First-principles data

Formula & Symmetry & Case & Theory & Remark & Result & measured \\
\hline
Sr2Au6In & Fm-3m, No. 225 & - & BLYP & doubtful & density of states within about 0.2 eV of the Fermi energy 0.242 states/eV per atom & - \\
dichromium boride & I4/mcm, No. 140 & -1% strain applied along the [001] axis & r²SCAN & - & R(589 nm) 60.54 %; real refractive index (589 nm) 3.613; 589 nm extinction coefficient 3.917; real refractive index (193 nm) 1.328; 193 nm extinction coefficient 2.540 & - \\
Sb2CuCS2 & P3m1, No. 156 & - & r²SCAN & - & computed band gap 0.00 eV & - \\
LiZnSeH & R-3m & - & r²SCAN & - & enthalpy of formation -0.67 eV atom⁻¹ & - \\
InNi3Sn3 & Cm, No. 8 & - & HSE06 & - & computed band gap 0.00 eV & - \\
dimorphite (As4S3) & Pnma & at 0.5 GPa & CHGNet 0.3.0+D3(BJ) (machine-learned potential) & doubtful: it relaxed to a cell whose proportions differ from the given one's by over 8% & cell volume per atom 20.8 Å³/atom & As4S3 (Pnma) at ambient pressure: volume = 26.28 Å³/atom (diffraction) \\
PdSe5 & C2/m, No. 12 & - & r²SCAN & doubtful: it relaxed to a cell whose proportions differ from the given one's by over 8% & cell volume per atom 23.9 Å³/atom & - \\
Sr2ZnSb2 & Cmc21, No. 36 & - & HSEsol & - & computed band gap 0.88 eV & - \\
MnRh2In & P4/mmm, No. 123 & under biaxial strain of +2% in the (001) plane & r²SCAN & - & cell volume per atom 15.6 Å³/atom & - \\
NaP3O4Br2 & Amm2, No. 38 & - & LDA & doubtful: it relaxed to a cell whose proportions differ from the given one's by over 8% & harmonic average of the effective mass of holes over crystal directions 0.782 m_0 & - \\
Pd4Ag2Au & Immm, No. 71 & - & PBEsol+DMFT & - & long-time d-shell moment in the paramagnet (maximum over sites) 0.053 μ_B; highest instantaneous on-site magnetic moment of the d electrons 0.632 μ_B; m*/m_band 1.087 & - \\
Ca2Ni2Cu & Immm, No. 71 & - & SevenNet-l3i5 (machine-learned potential) & without LO-TO splitting & top zone-centre optical mode 216 cm⁻¹ & - \\